Formula, Symmetry, measured, Functional, Result
RhFeAc2O6, P21/c, -, r²SCAN+U shifted to the HSE06 gap, refractive index at long wavelengths 2.38; electronic permittivity 5.69; refractive index at 589 nm 2.53; birefringence at long wavelengths 0.024; birefringence at 589 nm 0.031; Abbe number 9.8
C12H36Cl2MoP4, I-42m, -, r²SCAN+rVV10 shifted to the HSE06 gap, refractive index at long wavelengths 1.75; electronic permittivity 3.06; refractive index at 589 nm 1.79; birefringence at long wavelengths 0.024; birefringence at 589 nm 0.032; onset of direct absorption at 1 per μm 2.57 eV
PbRbBr3, Cmcm, -, r²SCAN+rVV10 shifted to the HSE06 gap, refractive index at long wavelengths 2.01; electronic permittivity 4.03; refractive index at 589 nm 2.09; birefringence at long wavelengths 0.056; birefringence at 589 nm 0.081; Abbe number 16
CdRbCl3, Pnma, "refractive index 1.694 (powder, at 589 nm, least principal value, grain immersion in white light)", r²SCAN+rVV10 shifted to the HSE06 gap, refractive index at long wavelengths 1.75; electronic permittivity 3.07; refractive index at 589 nm 1.78; birefringence at long wavelengths 0.018; birefringence at 589 nm 0.019; Abbe number 41
LiNaCO3, P1, "LiNaCO3 (triclinic): size of the birefringence 0.126 (single crystal, approximate)", r²SCAN shifted to the HSE06 gap, refractive index at long wavelengths 1.52; electronic permittivity 2.31; refractive index at 589 nm 1.53; birefringence at long wavelengths 0.146; birefringence at 589 nm 0.154; Abbe number 67
CuRb4CsO2Se, P4/mmm, -, r²SCAN+rVV10 shifted to the HSE06 gap, refractive index at long wavelengths 1.79; electronic permittivity 3.20; refractive index at 589 nm 1.86; birefringence at long wavelengths 0.032; birefringence at 589 nm 0.044; onset of direct absorption at 1 per μm 2.79 eV
LN-type SnZnO3, -, -, r²SCAN shifted to the HSE06 gap, refractive index at long wavelengths 1.97; electronic permittivity 3.90; refractive index at 589 nm 2.02; birefringence at long wavelengths 0.034; birefringence at 589 nm 0.034; Abbe number 29
C12H12N4O8P2Zn2, P21/c, -, r²SCAN+rVV10 shifted to the HSE06 gap, refractive index at long wavelengths 1.76; electronic permittivity 3.11; refractive index at 589 nm 1.80; birefringence at long wavelengths 0.296; birefringence at 589 nm 0.338; Abbe number 25
CuBa2O2Br, R-3m, -, r²SCAN+rVV10 shifted to the HSE06 gap, refractive index at long wavelengths 1.86; electronic permittivity 3.47; refractive index at 589 nm 1.91; birefringence at long wavelengths 0.060; birefringence at 589 nm 0.076; Abbe number 22
CuCs2H3, P63/mmc, -, r²SCAN+rVV10 shifted to the HSE06 gap, refractive index at long wavelengths 1.85; electronic permittivity 3.40; refractive index at 589 nm 1.94; birefringence at long wavelengths 0.017; birefringence at 589 nm 0.016; Abbe number 11
Rb2Y2TeS3, P3m1, -, r²SCAN+rVV10 shifted to the HSE06 gap, refractive index at long wavelengths 2.27; electronic permittivity 5.16; refractive index at 589 nm 2.45; birefringence at long wavelengths 0.107; birefringence at 589 nm 0.197; onset of direct absorption at 1 per μm 2.68 eV
Zr2MnNa2Te6, C2/m, -, r²SCAN+rVV10 shifted to the HSE06 gap, refractive index at long wavelengths 3.40; electronic permittivity 11.5; refractive index at 589 nm 3.49; birefringence at long wavelengths 0.812; birefringence at 589 nm 0.769; onset of direct absorption at 1 per μm 1.09 eV